Calculated properties

Task: estimate the GGA-PBE result for phi-AgIn₂ (space group I4/mcm, #140).
Answer: mean atomic volume 23.4 Å^3/atom
In the lab, it shows a volume of 22.17 Å³/atom (diffraction).

Task: estimate the GGA-PBE result for ZrTaGe2 (space group Pmm2).
Answer: mean atomic volume 18.4 Å^3/atom